DFT results

PdNbSe in No. 198 by MACE-MPA-0 (machine-learned potential) (remark: without LO-TO splitting) => highest-frequency Γ mode without LO–TO splitting 198 cm⁻¹
Cr₃Mg₄Al₄ in No. 8, in the Cr₃Al₄In₄ lattice by HSE06 hybrid DFT => net spin moment 1.07 μ_B/atom
MgHg₄S₅ in No. 156, -2% [1-100] uniaxial strain by r2SCAN meta-GGA => E_strained − E_unstrained 1.418 meV/atom, σ (uniaxial, tension positive) -0.849 GPa
Ca₂CoNi₃ in No. 12 by PBEsol+DMFT => largest persistent d-electron local moment in the paramagnet 0.644 Bohr magnetons, maximum instantaneous local moment of a d shell 1.447 Bohr magnetons, ratio of the quasiparticle effective mass to the band mass 1.882
corundum-type In₂S₃, -0.5% [11-20] uniaxial strain by HSE06 hybrid DFT => lattice parameter along the a axis 6.590 Å, lattice parameter c 17.68 Å, ρ 4.899 g cm⁻³, average nearest-neighbor distance 2.555 Å, shortest In nearest-neighbour distance 2.553 Å, first-shell In bond distance (max.) 2.712 Å [expt.: unstrained In2S3 (I41/amd): density = 4.63 g/cm³; unstrained In2S3 (R-3c): a = 6.561, c = 17.57 Å (diffraction)]
RbLi₃S₂ in No. 12 by DFT (PBEsol) => formation enthalpy -1.25 eV/atom
MnCoNi₁₄ in No. 38, under uniaxial strain of -3.6% in the [010] direction, other dimensions fixed by r2SCAN meta-GGA => average nearest-neighbor distance 2.382 Å, shortest Co nearest-neighbour distance 2.383 Å, first-shell Co bond distance (max.) 2.477 Å
SnAsTe₃ in No. 11 by DFT (PBEsol) => formation enthalpy -0.08 eV/atom
FeRu₅Sn₆ in No. 12 by AM05 => net spin moment 0.37 μ_B/atom
Y₄PdAu₂Zn in No. 166 by MACE-MPA-0 (machine-learned potential) => formation enthalpy -0.75 eV/atom
AuTaBr₆ in No. 148, at 8 gigapascals by HSE06 hybrid DFT => lattice parameter along the a axis 6.237 Å, lattice parameter c 17.18 Å, ρ 7.380 g cm⁻³, average nearest-neighbor distance 2.501 Å, shortest Ta nearest-neighbour distance 2.472 Å, first-shell Ta bond distance (max.) 2.472 Å
V₅IrSi₂ in No. 115 by PET-OMat-S (machine-learned potential) (remark: without LO-TO splitting) => highest-frequency Γ mode without LO–TO splitting 382 cm⁻¹
MnFe₄Al₃ in No. 123, -1% [001] uniaxial strain by DFT (PBEsol) (remark: doubtful: the run may have ended in a false, metastable or unconverged electronic or spin state) => net spin moment 0.25 μ_B/atom
Ag₄Ir₅ in No. 139 by r2SCAN meta-GGA => ρ 16.57 g cm⁻³, average nearest-neighbor distance 2.713 Å, lattice parameter along the a axis 2.752 Å, lattice parameter c 36.86 Å, mean first-shell distance at the Ir site 2.874 Å
Gd₆CoTe₂ in No. 189, under uniaxial strain of -3% in the [0001] direction, other dimensions fixed by DFT (PBEsol) => net spin moment 4.94 μ_B/atom
GaBAs₂ in No. 115 by RPA@r2SCAN => formation enthalpy -0.11 eV/atom
FeCo₃ in No. 123, in the FeRu₃ lattice by DFT (PBEsol) (remark: doubtful) => magnetocrystalline anisotropy energy (positive for an easy axis) -0.081 meV/atom
Mg2PtPd3 in Cmmm, +2.25% biaxial strain in the (001) plane by DFT (PBEsol) => DOS near EF (about ±0.2 eV) 0.430 states/eV per atom, E_strained − E_unstrained 4.306 meV/atom, half-trace of the in-plane stress tensor (compression negative) 2.024 GPa
V₃GeC in No. 63 by r2SCAN meta-GGA => DOS near EF (about ±0.2 eV) 0.588 states/eV per atom
Y2ScInN in P4/mmm by DFT (PBEsol) => C33 192.7 GPa, C44 78.58 GPa, ν (Hill average) 0.204, isotropic aggregate VP 5.846 km/s, speed of sound (shear waves, polycrystal) 3.565 km/s, Debye temperature from elastic constants 430.7 K
W₂MnPtNi₂ in No. 99, biaxial ε∥ = -0.8%, (100) plane by r2SCAN meta-GGA => DOS near EF (about ±0.4 eV) 0.760 states/eV per atom, max. atomic spin moment ms 3.376 Bohr magnetons
MoP in P-6m2, +1.2% shear strain between [11-20] and [0001] by r2SCAN meta-GGA => DOS near EF (about ±0.2 eV) 0.376 states/eV per atom, Fermi velocity averaged over the Fermi surface 6.349 10⁵ m/s, E_strained − E_unstrained 1.144 meV/atom, shear stress 2.114 GPa
Tl₃Bi₃Te₅Se in No. 8 by r2SCAN meta-GGA => speed of sound (shear waves, polycrystal) 1.376 km/s, Debye temperature from elastic constants 139.5 K
3R-TaSe2 in R3m by SCAN => DOS near EF (about ±0.2 eV) 0.768 states/eV per atom, Fermi velocity averaged over the Fermi surface 2.739 10⁵ m/s